## K2AgAs [Cmcm]
DFT (r2SCAN) results
volume: 30 Å³/atom
experiment: K2AgAs (C2221): volume 29.86 Å³/atom (diffraction)

## LaRh2Be2 [I4/mmm]
DFT-PBE results
volume: 16 Å³/atom

## Hf4As2Te3 [R3m]
r2SCAN+rVV10 results
volume: 24 Å³/atom

## MgFeGaTe4 [Pm]
DFT (r2SCAN) results
volume: 33 Å³/atom

## Ba2FeGeO6 [R-3m]
r2SCAN+U results
volume: 13 Å³/atom

## lead tetrafluoride [P4/mbm], no spin
DFT (r2SCAN) results
volume: 24 Å³/atom
experiment: PbF4 (I4/mmm): volume 14.48 Å³/atom (diffraction)

## Pb3WO5I2 [Cmcm]
DFT (r2SCAN) results
volume: 21 Å³/atom

## Gd8O5N4H2 [R3m]
DFT (r2SCAN) results
volume: 14 Å³/atom

## chlorine trifluoride [Pnma]
r2SCAN+rVV10 results
volume: 14 Å³/atom
experiment: ClF3 (P21/c): volume 16.09 Å³/atom (diffraction)

## Y3ZrIn4 [Im-3m]
DFT-PBE results
volume: 26 Å³/atom

## K2PtTe [Cmcm]
DFT (r2SCAN) results
volume: 31 Å³/atom

## Tl3AsI6 [Fm-3m]
r2SCAN+rVV10 results
volume: 42 Å³/atom

## Li2TlAgF6 [R-3]
DFT (r2SCAN) results
volume: 15 Å³/atom

## Tm2Mg3S5 [R-3m]
DFT-PBE results
volume: 19 Å³/atom

## YNi4CuSi3 [Cmcm]
DFT (r2SCAN) results
volume: 13 Å³/atom

## CrRu3 [P63/mmc]
DFT (r2SCAN) results
volume: 13 Å³/atom